First-principles data

compound	space group	system	functional	remark	result	lab value
HgCd3S2Se2	R3m, #160	-	PET-MAD-S 1.6+D3(BJ) (machine-learned potential)	-	lowest optical phonon at the zone centre (negative if imaginary) 20.08 cm⁻¹	-
dicesium uranium hexabromide(111) slab	Fm-3m, #225	6.4 Å thick film	DFT (PBEsol)	doubtful	work function 3.91 eV	-
BiRb3F6	R3, #146	point defect V(Rb)⁰ (site 1 of 3), supercell of 30 atoms	DD-RSH-CAM	doubtful	calculated widest gap near the Fermi level 4.727 eV	-
Ir3Ba2O9	I23, #197	point defect La(Ba), substituted fraction x = 1/4	DFT (LDA)	-	density of states within about 0.4 eV of the Fermi level 0.586 states/eV per atom	-
Ta4AuC3	P63/mmc	B substituting for C (site 2 of 2), 16.7% B	vdW-DF2	-	density of states within about 0.4 eV of the Fermi level 0.410 states/eV per atom	-
Cu4AuPd2	Cmcm, #63	-	DFT (r2SCAN)	-	density 11.80 g/cm³; mean distance to the nearest neighbour 2.526 Å; lattice constant a 4.004 Å; lattice constant b 23.24 Å; lattice constant c 4.018 Å; mean distance from Au to its 13 nearest neighbours 2.810 Å	-
Ir4Fe5	I4/mmm, #139	-	MACE-MPA-0 (machine-learned potential)	not the ground state	energy of formation 0.00 eV/atom	-
Cu2SrBaSi2	-	(11-20) thin film, thickness ~8 Å, Cs replacing the outermost Ba atoms	DFT (r2SCAN)	-	work function 2.80 eV	-
TiCrCN	P-1, #2	point defect V(Cr)⁰ (next to 4 C and 2 N), 32-atom supercell, elemental reference states	DFT (r2SCAN)	doubtful: it includes the strain energy of another functional's geometry	defect formation energy 4.04 eV	-
CrB-type manganese monoboride(001) slab	-	8.8 Å thick film	HSEsol	-	net moment 1.34 μB/atom	-
HgCdSTe	I212121, #24	-	DFT (r2SCAN)	-	lattice constant a 6.249 Å; lattice constant b 6.259 Å; lattice constant c 12.39 Å	-
Zr5Ru	C2/m	(100) surface, 15.4 Å film	DFT (r2SCAN)	-	work function 3.40 eV	-
La4Te2SeS	P2/m, #10	point defect P(Se), substituted fraction x = 1/4	DFT (r2SCAN)	-	lattice constant a 7.581 Å; lattice constant b 4.376 Å; lattice constant c 7.774 Å; mean distance from the doped site to its 6 nearest neighbours 2.944 Å; change in volume per atom -0.191 %	-
rhombohedral KO3I	-	-	MACE-MPA-0 (machine-learned potential)	-	volume 19.2 Å³/atom	KO3I (P1): volume = 17.78 Å³/atom (diffraction)
Bi2In3Sr2(110) slab	C2/m, #12	4.7 Å thick film	DFT (r2SCAN)	-	surface energy 0.42 J/m2	-
Sn3Pd2RhYLa2(010) slab	Amm2, #38	6.5 Å thick film	BEEF-vdW	-	work function 2.91 eV	-
PtTe5(100) slab	P2/m, #10	5.1 Å thick film	DFT (r2SCAN)	-	mean distance to the nearest neighbour 2.786 Å; distance between the film's outermost nuclei 2.822 Å; shortest distance between two atoms 2.713 Å	-
lanthanum orthoantimonate(001) slab	C2/c, #15	8.2 Å thick film	hybrid DFT (HSE06)	-	calculated smallest direct gap 3.813 eV	-
europium hydride chloride	P4/nmm, #129	-	DFT (r2SCAN)	-	shear modulus (Hill average) 28.61 GPa; Young's modulus (Hill average) 70.93 GPa; elastic constant C11 85.14 GPa; elastic constant C12 25.44 GPa; elastic constant C13 31.45 GPa; elastic constant C33 63.72 GPa	-
VAu	P4/nmm	-	DFT (r2SCAN)	-	density of states within about 0.4 eV of the Fermi level 1.037 states/eV per atom	-
NaCsTe(100) slab	P4/nmm, #129	13.1 Å thick film	MVS	-	electron affinity 1.18 eV	-
RuTi2B2(100) slab	P4/mbm, #127	11.6 Å thick film	DFT (r2SCAN)	-	mean distance to the nearest neighbour 2.100 Å; distance between the film's outermost nuclei 10.68 Å; shortest distance between two atoms 1.746 Å	-
Cu4CaSi3	P4/mmm, #123	point defect V(Cu)⁰, 32-atom supercell, elemental reference states	r2SCAN+D3(BJ)	-	defect formation energy 1.45 eV	-
MoTaS3Te	Imm2, #44	point defect Ta(Mo)⁰, 24-atom supercell, elemental reference states	PET-OMat-S (machine-learned potential)	doubtful: it includes the strain energy of another functional's geometry	defect formation energy -0.72 eV	-
Ni8SnAs2	P-1	-	DFT (r2SCAN)	-	volume 12.2 Å³/atom	-
AuFe3O	Cmcm, #63	point defect B(O), substituted fraction x = 1/6	DFT (r2SCAN)	-	density of states within about 0.4 eV of the Fermi level 0.491 states/eV per atom; spin polarisation near the Fermi level -52.92 %; net spin moment of the cell 55.92 μB; largest spin moment on one atom 3.258 μB	-
GaIn3S4	Cm, #8	-	r2SCAN+D3(BJ)	-	density 4.478 g/cm³; mean distance to the nearest neighbour 2.446 Å; lattice constant a 16.24 Å; lattice constant b 3.791 Å; lattice constant c 6.596 Å; β of the conventional cell 97.91 °	-
Ni4Sc3P4	C2/m, #12	point defect V(P)⁰ (9-fold site), 33-atom supercell, elemental reference states	DFT (r2SCAN)	-	defect formation energy 3.12 eV	-
Pt5Se7Te3	Cm	sheet, 2 layers	rVV10	-	density of states within about 0.2 eV of the Fermi level 0.236 states/eV per atom	-
Ga7AlC6	Pm, #6	-	PBEsol+D3(BJ)	doubtful: it includes the strain energy of another functional's geometry	energy of formation 0.44 eV/atom	-
bismuth indate	R3c, #161	point defect Ti(Bi), substituted fraction x = 1/8	DFT (r2SCAN)	-	substitution energy -3.31 eV	-
Bi2BaO4	R-3m, #166	2D form, 3-layer-thick film	DFT (PBEsol)	-	calculated band gap 2.29 eV	-